Computed values

Formula; Space group; measured; Method; Remark; Result
Ba2TeBr2; #164; -; HSE06; -; "theoretical E_g^dir 3.87 eV; bandgap calculated with spin–orbit coupling (SOC) 3.43 eV; theoretical lowest direct bandgap including spin-orbit interaction 3.69 eV"
V4La11O26; #2; -; HSE06; -; theoretical E_g^dir 0.17 eV
RbCdCrF6; Imma; -; HSE06; -; theoretical E_g^dir 5.10 eV
MgSrBaSb2; #36; -; HSE06; -; "theoretical E_g^dir 1.25 eV; bandgap calculated with spin–orbit coupling (SOC) 0.87 eV; theoretical lowest direct bandgap including spin-orbit interaction 1.18 eV"
YEuLi2F8; #82; -; HSE06; -; theoretical E_g^dir 5.43 eV
Th2CeSr3P6; #12; -; HSE06; -; "theoretical E_g^dir 1.28 eV; bandgap calculated with spin–orbit coupling (SOC) 0.95 eV; theoretical lowest direct bandgap including spin-orbit interaction 1.18 eV"
SnK2As2S6; #147; band gap 1.89 eV (powder, diffuse reflectance); HSE06; -; "theoretical E_g^dir 2.22 eV; bandgap calculated with spin–orbit coupling (SOC) 1.93 eV; theoretical lowest direct bandgap including spin-orbit interaction 2.22 eV"
Cs3TmY2S6; C2/m; -; r²SCAN+rVV10; 4f levels left out; theoretical E_g^dir 2.76 eV
Al10Si2O19; #6; -; HSE06; -; "theoretical E_g^dir 5.54 eV; bandgap calculated with spin–orbit coupling (SOC) 5.54 eV"
NiInNbSe3; P21/m; -; HSE06; -; "theoretical E_g^dir 0.15 eV; bandgap calculated with spin–orbit coupling (SOC) 0.05 eV; theoretical lowest direct bandgap including spin-orbit interaction 0.14 eV"
ordered InSb0.75P0.25; #25; -; GW (G₀W₀@HSE06); -; "theoretical E_g^dir 0.28 eV; quasiparticle weight at the valence band maximum 0.74; Z factor at the conduction band edge 0.75"
LaBiV2O8; I-4m2; -; HSE06; -; "theoretical E_g^dir 4.70 eV; bandgap calculated with spin–orbit coupling (SOC) 4.07 eV; theoretical lowest direct bandgap including spin-orbit interaction 4.27 eV"
EuNb8O14; Pbam; -; HSE06; -; theoretical E_g^dir 0.92 eV
C17H17ClIN3O; #9; -; r²SCAN+rVV10; -; "theoretical E_g^dir 2.79 eV; bandgap calculated with spin–orbit coupling (SOC) 2.53 eV"
C12H18BaN8O10; C2; -; HSE06; -; "theoretical E_g^dir 4.20 eV; bandgap calculated with spin–orbit coupling (SOC) 4.19 eV"
RhTlNa2Cl6; #146; -; HSE06; -; "theoretical E_g^dir 3.17 eV; bandgap calculated with spin–orbit coupling (SOC) 2.94 eV; theoretical lowest direct bandgap including spin-orbit interaction 3.12 eV"
RbAgTmCl5; C2/c; -; HSE06; 4f levels left out; theoretical E_g^dir 4.93 eV
SnPo; R3m; -; HSE06; -; "theoretical E_g^dir 0.22 eV; bandgap calculated with spin–orbit coupling (SOC) 0.00 eV"
Co3Nb(PO4)4; Pm; -; HSE06; -; theoretical E_g^dir 1.82 eV
Bi2TeSeCl2; #156; -; HSE06; -; "theoretical E_g^dir 1.67 eV; bandgap calculated with spin–orbit coupling (SOC) 0.67 eV; theoretical lowest direct bandgap including spin-orbit interaction 0.70 eV"
AgMg2WO6; P21/c; -; HSE06; -; "theoretical E_g^dir 1.86 eV; bandgap calculated with spin–orbit coupling (SOC) 1.73 eV"
SrUO8Te2; #12; -; HSE06; -; "theoretical E_g^dir 4.15 eV; bandgap calculated with spin–orbit coupling (SOC) 3.93 eV; theoretical lowest direct bandgap including spin-orbit interaction 3.93 eV"
W2Ag2O7; #12; -; HSE06; -; "theoretical E_g^dir 3.38 eV; bandgap calculated with spin–orbit coupling (SOC) 3.14 eV; theoretical lowest direct bandgap including spin-orbit interaction 3.29 eV"
Fe2CrSe4; Cm; -; r2SCAN; -; theoretical E_g^dir 0.35 eV
GaFeF5; #12; -; HSE06; -; theoretical E_g^dir 3.78 eV
NbSnF7; #11; -; GW (G₀W₀@r²SCAN); -; "theoretical E_g^dir 6.12 eV; quasiparticle weight at the valence band maximum 0.80; Z factor at the conduction band edge 0.79; bandgap calculated with spin–orbit coupling (SOC) 6.03 eV; theoretical lowest direct bandgap including spin-orbit interaction 6.11 eV"
USr2Na2S6; #12; -; r²SCAN+rVV10; -; "theoretical E_g^dir 1.16 eV; bandgap calculated with spin–orbit coupling (SOC) 1.02 eV"
BeKRbBr4; #11; -; r²SCAN+rVV10; -; theoretical E_g^dir 5.24 eV
Dy2O2CN2; #164; -; HSE06; 4f levels left out; theoretical E_g^dir 5.18 eV
CaSr3Ba2Te6; #12; -; HSE06; -; "theoretical E_g^dir 2.47 eV; bandgap calculated with spin–orbit coupling (SOC) 2.02 eV; theoretical lowest direct bandgap including spin-orbit interaction 2.19 eV"
Sr17Ge6N14; #2; -; HSE06; -; "theoretical E_g^dir 0.57 eV; bandgap calculated with spin–orbit coupling (SOC) 0.56 eV"
ThAlCsS4; #11; -; HSE06; -; "theoretical E_g^dir 3.44 eV; bandgap calculated with spin–orbit coupling (SOC) 3.23 eV; theoretical lowest direct bandgap including spin-orbit interaction 3.44 eV"